Computed values

Ti₄TaC₅ (I4/m), under an applied pressure of 5 GPa; PBEsol; calculated band gap 0.0 eV
Ni₂Se₃ (R-3m), lattice fixed to that of Pd₂Se₃; rev-vdW-DF2; calculated band gap 0.0 eV
C4H6As10 (P21/c); rev-vdW-DF2; calculated band gap 0.3 eV
Hf2TiGeO8 (Cmmm); SG4; calculated band gap 1.7 eV
Nb₆FeSb₂ (P-62m), lattice fixed to that of Zr₆FeSb₂; HSE06; calculated band gap 0.0 eV
HfZr3Pb2As2 (P3m1); HSEsol; calculated band gap 0.0 eV
VAs₂ (I4/mmm); r2SCAN+SOC; calculated band gap 0.0 eV
Nb₂VS₂Se₄ (P3m1); r2SCAN+D3(BJ); calculated band gap 0.0 eV
K₄AuI₂Cl (Cmmm); r²SCAN; calculated band gap 3.4 eV
ferroelectric LiTaO3 (R3c); MN12-L; calculated band gap 4.5 eV; vs experimental value: band gap 4.8 eV (powder, UV-vis diffuse reflectance)
CrRu₂Rh₆ (C2/m); PBEsol; calculated band gap 0.0 eV
CoCu₄Al₅ (C2/m); HSE06; calculated band gap 0.0 eV
Pd7PbP2 (I4/mmm), +2.4% biaxial strain in the (001) plane; LDA; calculated band gap 0.0 eV
Sr₂Ag₂PSb (P-6m2), under an applied pressure of 1 GPa; HSE06 (remark: doubtful); calculated band gap 0.3 eV
InBi (P-6m2), +2% uniaxial strain parallel to [0001]; HSE06 (remark: doubtful: it relaxed to a cell whose proportions differ from the given one's by over 8%); calculated band gap 0.0 eV
Mg₅Ag₆In (Immm); r2SCAN+SOC; calculated band gap 0.0 eV
CS₂ (Pbcn); GLLB-SC; calculated band gap 4.8 eV
Be₂Zn₂STe₃ (Pmm2), under an applied pressure of 1 GPa; HSE06; calculated band gap 2.4 eV
LiAgScAlSe₄ (C2); PBE0; calculated band gap 3.8 eV
CrIr₃ (P6₃/mmc); PBEsol; calculated band gap 0.0 eV
layered hexagonal MgMoN₂, shear strain of +4.5% between the [11-20] and [0001] directions; mTASK; calculated band gap 0.9 eV
Cu₂TiS₂Te (Imm2); HSE06; calculated band gap 1.0 eV
MnAu₂Ag₆ (P-1), uniaxial [100] strain of +2%, laterally clamped; WC; calculated band gap 0.0 eV
Ca₂TaN₃ (C2/m); HSE06; calculated band gap 1.8 eV